AlNdO₃ (R-3c) by PBE => volume 10.8 Å³/atom [lab value: volume = 10.69 Å³/atom (diffraction)]
GaBiSe₂Te (P3m1) by MS2 => density of electronic states g(E) within roughly 0.4 eV on either side of the Fermi level 0.218 states/eV per atom
Ni₂Pt (Cmmm) by WC => density of electronic states g(E) within roughly 0.4 eV on either side of the Fermi level 1.491 states/eV per atom, degree of spin polarisation around EF -40.96 %, maximum atom-resolved spin moment 0.679 μB
Cu (Fm-3m) by PBE => volume 12.0 Å³/atom [lab value: volume = 11.58 Å³/atom (diffraction)]